Comparing methods with experiment: volume

Ag3BiO3 (I41)
- calculated, DFT-r2SCAN: 15.98 Å³/atom
- experiment: 15.83 Å³/atom (diffraction)

NaVO2(IO3)2·H2O (P21)
- calculated, r2SCAN+rVV10: 12.77 Å³/atom
- experiment: 13.60 Å³/atom (293 K, diffraction)

CoHC5O4 (C2/m)
- calculated, DFT-r2SCAN: 9.92 Å³/atom
- experiment: 10.00 Å³/atom (100 K, diffraction)

RbHfF5 (P21/c)
- calculated, r2SCAN+rVV10: 14.61 Å³/atom
- experiment: 14.90 Å³/atom (diffraction)

Ba2NdSbO6 (Fm-3m)
- calculated, DFT-r2SCAN: 15.9 Å³/atom
- experiment: 15.59 Å³/atom (diffraction)

ZrBr (R-3m)
- calculated, vdW-DF-cx: 24.32 Å³/atom
- calculated, rev-vdW-DF2: 24.95 Å³/atom
- calculated, DFT-PBE: 28.32 Å³/atom
- calculated, PBE+D3(BJ): 24.57 Å³/atom
- calculated, r2SCAN+D4: 25.53 Å³/atom
- calculated, r2SCAN+rVV10: 25.09 Å³/atom
- calculated, optB88-vdW: 25.36 Å³/atom
- calculated, vdW-DF3-opt2: 24.73 Å³/atom
- experiment: 24.86 Å³/atom (diffraction)

KSrPS4 (Pnma)
- calculated, r2SCAN+rVV10: 25.82 Å³/atom
- experiment: 26.11 Å³/atom (220 K, diffraction)

L21 Rh2MnPb
- calculated, r2SCAN+rVV10: 15.86 Å³/atom
- calculated, DFT-PBE: 16.38 Å³/atom
- calculated, DFT-r2SCAN: 16.06 Å³/atom
- experiment: 15.87 Å³/atom (diffraction)

Na3ErCl6 (P21/c)
- calculated, CHGNet 0.3.0 (machine-learned potential): 25.84 Å³/atom
- calculated, r2SCAN+rVV10: 23.87 Å³/atom
- calculated, DFT-PBEsol: 24.5 Å³/atom
- experiment: 25.21 Å³/atom (diffraction)

C10H20MnO12 (P-1)
- calculated, r2SCAN+U+rVV10: 8.45 Å³/atom
- experiment: 8.99 Å³/atom (293 K, diffraction)

θ-CuAl2 (I4/mcm)
- calculated, DFT-PBEsol: 14.48 Å³/atom
- calculated, PET-MAD-S 1.6 (machine-learned potential): 14.49 Å³/atom
- calculated, DFT-r2SCAN: 14.4 Å³/atom
- calculated, DFT-PBE: 14.91 Å³/atom
- calculated, DFT (LDA): 14.04 Å³/atom
- calculated, SevenNet-l3i5 (machine-learned potential): 14.85 Å³/atom
- calculated, OFR2: 14.32 Å³/atom
- calculated, DFT-HSE06: 14.76 Å³/atom
- experiment: 14.96 Å³/atom (diffraction)

NaC2H3N4·2H2O (Pnma)
- calculated, r2SCAN+rVV10: 8.65 Å³/atom
- experiment: 9.27 Å³/atom (293 K, diffraction)